{"compound": "Mg2Au2Ga", "space_group": "P4/mbm", "method": "PET-MAD-S 1.6 (machine-learned potential)", "remark": "without LO-TO splitting", "maximum zone-center phonon frequency (no LO-TO splitting) [cm^-1]": 278}
{"compound": "BaSiP2O8", "space_group": "C2/m", "system": "(001) plane strained biaxially by -2.4%", "method": "DD-RSH-CAM", "calculated smallest direct gap [eV]": 9.907}
{"compound": "BaSrTi2O6", "space_group": "Imm2", "method": "DFT-PBEsol", "ΔEf [eV per atom]": -3.27}
{"compound": "CdI3", "space_group": "C2", "system": "+1.6% biaxial strain in the (100) plane", "method": "PET-MAD-S 1.6 (machine-learned potential)", "strain energy per atom [meV/atom]": 0.919, "mean in-plane stress σ∥ (positive = tensile) [GPa]": 0.197}
{"compound": "tungsten trisulfide (WS3)", "space_group": "Pbcn", "system": "at a pressure of 0.5 GPa", "method": "r2SCAN+D3(BJ)", "electron band mass [m₀]": 0.38}
{"compound": "Al4B2N4AsP", "space_group": "Cm", "method": "DFT-PBEsol", "speed of sound (longitudinal, polycrystalline) [km/s]": 9.293, "transverse wave speed cT in a polycrystalline solid [km/s]": 5.273, "θD from the mean sound velocity [K]": 776.4}
{"compound": "Mg4Sc5Ni", "space_group": "P4/mmm", "system": "+2% uniaxial strain along [001]", "method": "DFT-r2SCAN", "average volume per atom [Å³ per atom]": 22.0}
{"compound": "Fe2AlB2 MAB phase", "system": "two-up, one-down spin sequence", "method": "PBEsol+SOC", "magnetic moment [μB/atom]": 0.21, "lab value": "Fe2AlB2 (Cmmm): saturation moment per atom 0.48 μB (2 K, saturation magnetisation)"}
{"compound": "TePCl", "space_group": "P3m1", "system": "lattice parameters set to TeAsCl values", "method": "DFT (LDA)", "calculated energy gap [eV]": 0.79}
{"compound": "C18H4F4N4S4", "space_group": "P-1", "method": "HSE06+D3", "remark": "doubtful", "electron band mass [m₀]": 2.67}
{"compound": "HgZn3SSe3", "space_group": "Cm", "system": "+2.4% biaxial strain in the (001) plane, other dimensions held", "method": "Stillinger-Weber (force field)", "strain energy per atom [meV/atom]": 12.69, "mean in-plane stress σ∥ (positive = tensile) [GPa]": 3.529}
{"compound": "Ba2IrNiZn6", "space_group": "R-3m", "system": "+2% uniaxial strain along [1-100]", "method": "DFT-r2SCAN", "N(E) within ~0.2 eV of EF [states/eV per atom]": 0.284, "strain energy per atom [meV/atom]": 1.165, "tension-positive uniaxial stress [GPa]": 0.865}
{"compound": "C20H8Se2", "space_group": "P21/c", "method": "RS-DDH", "calculated energy gap [eV]": 3.24}
{"compound": "Ti3MoIr2", "space_group": "P-3m1", "method": "DFT-PBEsol", "calculated energy gap [eV]": 0.00}
{"compound": "LiSnNO", "space_group": "Pmmn", "method": "r2SCAN-L", "calculated smallest direct gap [eV]": 1.438}
{"compound": "PbMgPF", "space_group": "P4/nmm", "system": "lattice parameters set to BaMgPF values", "method": "rev-vdW-DF2", "calculated smallest direct gap [eV]": 1.090}
{"compound": "HfWSnS6", "space_group": "R-3", "method": "rev-vdW-DF2", "ΔEf [eV per atom]": -0.87}
{"compound": "MgHg5Te6", "space_group": "P3m1", "method": "DFT-PBEsol", "average volume per atom [Å³ per atom]": 34.4}
{"compound": "Rb2SiAsP", "space_group": "Ima2", "system": "lattice parameters set to K2SiAsP values", "method": "DFT-r2SCAN", "electron band mass [m₀]": 0.70}
{"compound": "InGa3Al4N2Sb6", "space_group": "Cm", "method": "optB88-vdW", "remark": "doubtful: it includes the strain energy of another functional's geometry", "ΔEf [eV per atom]": -0.06}
{"compound": "Fe5CoSi2", "space_group": "P-4m2", "method": "DFT-r2SCAN", "remark": "doubtful", "average volume per atom [Å³ per atom]": 11.0}
{"compound": "Ba3Al2In4", "space_group": "C2/m", "method": "r2SCAN+SOC", "N(E) within ~0.2 eV of EF [states/eV per atom]": 0.461}
{"compound": "BaSrMnO4", "space_group": "I4mm", "method": "MS-PBEl", "remark": "doubtful", "electron band mass [m₀]": 0.40}
{"compound": "InSc2BSb4", "space_group": "P-4m2", "method": "DFT-PBEsol", "N(E) within ~0.2 eV of EF [states/eV per atom]": 0.324}